Computed values

crystal, symmetry, system, theory, remark, result, observed
TlCuNiO2, Pnma, -, PBE+U, -, lattice constant a 6.306 Å; lattice constant b 3.099 Å; lattice constant c 16.46 Å, -
YLuO3, P3m1, -, MS2, doubtful: it includes the strain energy of another functional's geometry, formation energy -3.6 eV per atom, -
trigonal Te, P3121, -, r²SCAN, -, volume 36 Å³ per atom, volume 33.94 Å³/atom (diffraction)
NbWSe4, P-6m2, -2.4% biaxial strain in the (0001) plane, PBE+D3(BJ), without LO-TO splitting, highest zone-center phonon 327 cm⁻¹, -
dilithium disulfide, P6_3/mmc, -, GGA-PBEsol, -, theoretical smallest direct gap 1.058 eV, -
tetragonal PbTiO3, P4mm, +0.8% uniaxial strain along [110], DFT-LDA, -, volume 12 Å³ per atom, "unstrained PbTiO3 (P4mm): volume 12.62 Å³/atom (298 K, diffraction)"
NiIrCl6, C2, -, r²SCAN, -, theoretical band gap 0.0 eV, -
RbYF4, R-3m, on the lattice of KYF4, HSE06@PBE, -, theoretical smallest direct gap 9.662 eV, -
GaAl3O6, R3, +2.25% shear strain between [1-100] and [11-20], r²SCAN, doubtful: it includes the strain energy of another functional's geometry, energy relative to the unstrained cell 1.966 meV/atom, -
sodium bismuth disulfide, R-3m, +1.6% biaxial strain in the (0001) plane, DFT-LDA, -, electron effective mass 0.22 electron masses, -
zirconium(IV) oxide, P4_2/nmc, "+3% biaxial strain in the (001) plane, other dimensions held", HSE, -, theoretical smallest direct gap 5.298 eV, "ZrO2 (tetragonal, P42/nmc): smallest direct gap 5.87 eV (film, nanostructure, 5 nm layers in Al2O3 nanolaminate, Al2O3 absorption subtracted, optical transmission and reflection)"
HfTaC2, P2/m, -, DFT-LDA, -, theoretical band gap 0.0 eV, -
HFeO2, Pmn2_1, +4.5% shear strain between [100] and [001], MACE-MPA-0 (machine-learned potential), -, energy relative to the unstrained cell 3.016 meV/atom; shear stress 2.449 GPa, -
PbMgSe2, R-3m, -, SevenNet-0 (machine-learned potential), -, elastic constant C44 32.29 GPa; Poisson's ratio (Hill average) 0.307; longitudinal speed of sound in a polycrystal 3.888 km/s; transverse speed of sound in a polycrystal 2.050 km/s; elastic Debye temperature 232.3 K, -
AuAgSn8, C222, +0.75% biaxial strain in the (001) plane, GGA-PBEsol, -, longest distance from Ag to its first shell of neighbours 2.903 Å; strain normal to the (001) plane -0.892 %, -
cuprite red copper oxide, -, +1% uniaxial strain along [111], PET-OMat-S (machine-learned potential), -, lowest optical phonon at the zone centre (negative if imaginary) 39.59 cm⁻¹, -
NiHI, P63/mmc, -1.5% uniaxial strain along [0001], PET-OMAD-S (machine-learned potential), -, volume 17 Å³ per atom, -
Co2Ni2GeSi3, Pm, -, MACE-MPA-0 (machine-learned potential), -, volume 12 Å³ per atom, -
PtNi3Ge4, Pm, +1% biaxial strain in the (100) plane, GGA-PBEsol, -, density of states within about 0.2 eV of the Fermi level 0.377 states/eV per atom, -
CsCl-type AlIr, -, on the lattice of AlCu, GGA-PBE, doubtful, density of states within about 0.2 eV of the Fermi level 0.259 states/eV per atom, -
Cr3MnSe4, P2/m, -, GGA-PBE, -, magnetic moment 0.1 μB per atom, -
layered perovskite strontium pyroniobate, Cmc2_1, -1% biaxial strain in the (100) plane, GGA-PBEsol, -, volume 14 Å³ per atom, unstrained Sr2Nb2O7 (Cmc21): volume 13.58 Å³/atom (diffraction)
LiBeBi, P4/nmm, -, HSE06@PBE, -, theoretical smallest direct gap 0.946 eV, -
scheelite strontium tungsten oxide, -, -, GGA-PBEsol, -, lattice constant a 5.419 Å; lattice constant c 11.84 Å; density 6.408 g/cm³; mean distance to the nearest neighbour 1.924 Å; shortest distance from W to its first shell of neighbours 1.798 Å; longest distance from W to its first shell of neighbours 1.798 Å, "a = 5.419, c = 11.955 Å (scheelite, 303 K, X-ray powder diffraction), density 6.35 g/cm³ (scheelite, calculated from X-ray cell)"
bismuth tungsten oxide, Aea2, +0.8% uniaxial strain along [001], HSE06@PBE, -, theoretical smallest direct gap 3.445 eV, -
VWN2Se2, P4/mmm, +1.5% biaxial strain in the (001) plane, PBE+D3(BJ), -, lattice constant a 4.090 Å; lattice constant c 5.151 Å; density 8.108 g/cm³; mean distance to the nearest neighbour 2.222 Å; shortest distance from Se to its first shell of neighbours 2.576 Å; longest distance from Se to its first shell of neighbours 2.892 Å, -
TiSiO4, F-43m, -0.75% biaxial strain in the (001) plane, LAK, -, volume 21 Å³ per atom, -
hcp aluminium, -, "+1% biaxial strain in the (0001) plane, other dimensions held", r²SCAN, without LO-TO splitting, highest zone-center phonon 326 cm⁻¹, -
manganese(II) chromate, -, "2D slab, on the lattice of FeCrO4", WC, doubtful, magnetic moment 0.8 μB per atom, -
caesium silver antimony iodide, P4/mmm, +1.2% biaxial strain in the (100) plane, WC, -, volume 44 Å³ per atom, -
ordered W0.8Mo0.2, R-3m, -, AM05, -, theoretical band gap 0.0 eV, -
La3YO4Cl4, I4mm, -, MACE-MPA-0 (machine-learned potential), -, elastic constant C44 6.02 GPa; Poisson's ratio (Hill average) 0.365, -